HSE06@PBE run on Ge8SSe7 in Pm, +3% biaxial strain in the (001) plane, other dimensions held finished: calculated smallest direct gap = 1.525 eV
r2SCAN run on MgZn2O3 in Pmm2, orthorhombic finished: formation energy = -2.03 eV per atom
PBEsol run on Sn2GeSiO8 in Pm, -1.5% biaxial strain in the (001) plane finished: hole mass (harmonic mean over directions) = 1.779 m_e, energy relative to the unstrained cell = 4.632 meV/atom, mean in-plane stress, positive in tension = -4.526 GPa
PET-OMat-S (machine-learned potential) run on MnFe2 in P-3m1, trigonal, (0001)-plane biaxial strain: -3% finished: volume = 10.7 Å³ per atom
PET-OMat-S+D3(BJ) (machine-learned potential) run on alpha-Si3N4, -1.2% axial strain in the [0001] direction finished: energy relative to the unstrained cell = 1.862 meV/atom, uniaxial stress, positive in tension = -4.730 GPa
rev-vdW-DF2 run on Ni3Sb2PCl in C2, monoclinic, uniaxially strained by -3% along [001], zero transverse strain finished: density of states within about 0.4 eV of the Fermi level = 0.508 states/eV per atom
rev-vdW-DF2 run on orthorhombic SiSe2, +1% biaxial strain in (100), no Poisson relaxation finished: hole mass (harmonic mean over directions) = 1.241 m_e
PBEsol run on VPtSi in F-43m, cubic, fixed VCoSi cell finished: elastic constant C12 = 399.9 GPa, elastic constant C44 = 62.74 GPa, largest spin moment on one atom = 0.499 μB
PBE+D3(BJ) run on ordered GaTe0.5Se0.5 in P3m1, trigonal finished: calculated smallest direct gap = 0.303 eV [expt.: GaTe0.5Se0.5 (alloy, monoclinic, C2/m): band gap = 1.8 eV (nanostructure, photoluminescence)]
PET-OMat-S (machine-learned potential) run on VTaNbC3 in P3m1, trigonal finished: elastic constant C44 = 209.9 GPa, Poisson's ratio (Hill average) = 0.238, longitudinal speed of sound in a polycrystal = 7.527 km/s, transverse speed of sound in a polycrystal = 4.410 km/s, elastic Debye temperature = 662.9 K
PET-OMAD-S (machine-learned potential) run on In4GaAs2Sb3 in Cm, monoclinic, (100)-plane biaxial strain: -0.75% finished: energy relative to the unstrained cell = 0.880 meV/atom, mean in-plane stress, positive in tension = -0.626 GPa
LDA run on Lu2InGaO6 in P-3m1, trigonal finished: mean electron effective mass = 0.24 electron masses
PBEsol run on ferroelectric LiNbO3 in R3c, rhombohedral finished: calculated smallest direct gap = 3.500 eV [expt.: smallest direct gap = 4.3 eV (single crystal, 298 K, direct transition)]
PBEsol run on Sr3HfTi2O9 in P4/mmm, tetragonal, -2.4% axial strain in the [001] direction finished: mean electron effective mass = 0.61 electron masses
PW91 run on Cd2SSe in R-3m, on the lattice of Sn2SSe (remark: doubtful) finished: density of states within about 0.2 eV of the Fermi level = 0.134 states/eV per atom
PBEsol run on WFePtNi in P4mm, tetragonal (remark: doubtful: it includes the strain energy of another functional's geometry) finished: formation energy = -0.07 eV per atom
PBEsol run on NiCuAl3 in P3m1 finished: density of states within about 0.2 eV of the Fermi level = 0.198 states/eV per atom, Drude plasma energy (mean over directions) = 5.713 eV, Drude plasma energy (in the basal plane) = 6.016 eV, Drude plasma energy (along c) = 5.053 eV, resistivity times mean free path, ρλ (mean over directions) = 14.33 10⁻¹⁶ Ω m², resistivity times mean free path, ρλ (in the basal plane) = 13.02 10⁻¹⁶ Ω m²
PBEsol run on ZrS2, 2D sheet finished: lowest optical phonon at the zone centre (negative if imaginary) = 159.7 cm⁻¹
MACE-MPA-0 (machine-learned potential) run on La2RuAlO6 in P4/mmm, tetragonal finished: bulk modulus = 197 GPa
r2SCAN run on HfGe3O8 in P-42m, tetragonal finished: hole mass (harmonic mean over directions) = 1.749 m_e
PBEsol run on Hf3Ti2Ga3 in P63/mcm, +1.6% biaxial strain in the (0001) plane finished: lattice constant a = 7.908 Å, lattice constant c = 5.322 Å, density = 9.682 g/cm³, mean distance to the nearest neighbour = 2.734 Å, shortest distance from Hf to its first shell of neighbours = 2.760 Å, longest distance from Hf to its first shell of neighbours = 3.341 Å
GW (G0W0 from PBE) run on rock-salt PbTe in Fm-3m, cubic finished: calculated band gap = 0.95 eV [expt.: band gap = 0.31 eV (cubic, 298 K)]
GFN1-xTB (tight binding) run on TiSnSi8C10 in R3m, rhombohedral finished: volume = 11.5 Å³ per atom
PBE run on GaAl4PAs4 in R3m, rhombohedral, (0001)-plane biaxial strain: -2% finished: strain normal to the (0001) plane = 0.990 %